Cs4Zn3F10 (Cmce): calculated and measured properties

Volume
- calculated, r²SCAN: 18.27 Å³/atom
- experiment: 18.35 Å³/atom (293 K, diffraction)